DFT results

1. WPtNi₂Al₄ (R3m), +2.25% strain along the [112̄0] axis, no transverse cell relaxation: hybrid DFT (HSE06) density of states within about 0.2 eV of the Fermi energy 0.408 states/eV per atom, strain energy Es 5.651 meV/atom, applied uniaxial stress (σ > 0 for tension) 5.933 GPa
2. ordered MgSi₀.₂₅Ge₀.₇₅P₀.₅As₁.₅ (P1), +1.5% strain along the [001] axis, no transverse cell relaxation: hybrid DFT (HSE06) calculated energy band gap 1.86 eV
3. Cd5HgSe4Te2 (P3m1): DFT-PBEsol elastic constant C44 11.77 GPa, Poisson's ratio (Hill) 0.368, aggregate compressional wave velocity VP 3.287 km/s, aggregate shear-wave velocity VS 1.502 km/s, θD from elastic constants 161.7 K
4. RbBrCl₂ (R3̄m): rMGGAC (remark: doubtful) directionally averaged hole effective mass (harmonic mean) 2.596 m₀
5. Hf6SnBi2 (P-62m): DFT (r2SCAN) density of states within about 0.2 eV of the Fermi energy 0.361 states/eV per atom
6. GdAu₂Pb (Fm3̄m): hybrid DFT (HSE06) ΔHf -0.59 eV/atom
7. MnNi₅Zn₆ (Immm): DFT-PBEsol V/N 11.7 A^3/atom
8. Mn4TaNbO9 (P3c1), on the lattice of Mg4TaNbO9: PBEsol+DMFT largest long-lived d-shell local moment in the paramagnetic state 4.789 μ_B, max. d-shell μ_inst 4.811 μ_B
9. CaFeIrGe₂ (I4̄m2): DFT-PBEsol mass per unit volume 8.501 g/cm³, average nearest-neighbour interatomic distance 2.545 angstrom, lattice parameter a 4.062 angstrom, unit cell dimension c 10.26 angstrom, mean distance d_avg of the 4 nearest atoms from the Fe site 2.394 angstrom
10. RhCu2Al4 (Cmmm), -2% biaxial strain in the (001) plane: MS-PBEl density of states within about 0.2 eV of the Fermi energy 0.245 states/eV per atom
11. Ba2SrAl2SnO9 (P-3m1), +0.75% biaxial strain in the (0001) plane: PET-OMat-S (machine-learned potential) V/N 13.0 A^3/atom
12. C₅H₅BrClN (Pca2₁), under an applied pressure of 0.5 GPa: HLE16 calculated minimum direct energy gap 2.621 eV
13. Ba₂PbTe₃ (P3̄m1), +2% (0001) biaxial strain: DFT-PBEsol average electron effective mass 0.25 m₀
14. Be₂F₃I (Cm), uniaxial strain ε = +1.5% along [010]: DD-RSH-CAM calculated energy band gap 8.45 eV
15. Ca₃CdZn₂N₂As₂ (Pm): BLYP (remark: doubtful: the gap is so narrow that the bands may be crossed or inverted) calculated energy band gap 0.11 eV
16. Mg₂RuH₆ (Fm3̄m), under an applied pressure of 12 GPa: WC (remark: doubtful) directionally averaged hole effective mass (harmonic mean) 8.477 m₀
17. Ta₃Cr₃C₂N₄ (P3m1): HSE12s magnetization M 0.63 μ_B/atom
18. Ag2InGa4 (C2/m): PET-MAD-S 1.6 (machine-learned potential) lowest zone-center optical phonon frequency (negative if imaginary) 42.43 cm⁻¹
19. ZrCrNi₄Te₆ (Pm): r2SCAN+rVV10 (remark: doubtful) mean distance d_avg of the 10 nearest atoms from the Cr site 2.784 angstrom
20. ReFeRhGe (F4̄3m): mBEEF (remark: doubtful) ΔHf 0.16 eV/atom
21. SrRh₆Sn₃As (P6̄m2): WC density of states within about 0.4 eV of the Fermi energy 0.460 states/eV per atom
22. TiCrAl₆ (P4/mmm): DFT (LDA) magnetization M 0.10 μ_B/atom
23. C₁₈H₁₀Cl₂O₂S₂ (P1̄): rVV10 V/N 11.0 A^3/atom; vs experiment: volume 11.20 Å³/atom (130 K, diffraction)
24. SrPbGe₂O₆ (Fm3̄m), +1.5% strain along the [111] axis, no transverse cell relaxation: vdW-DF3-opt2 calculated energy band gap 0.00 eV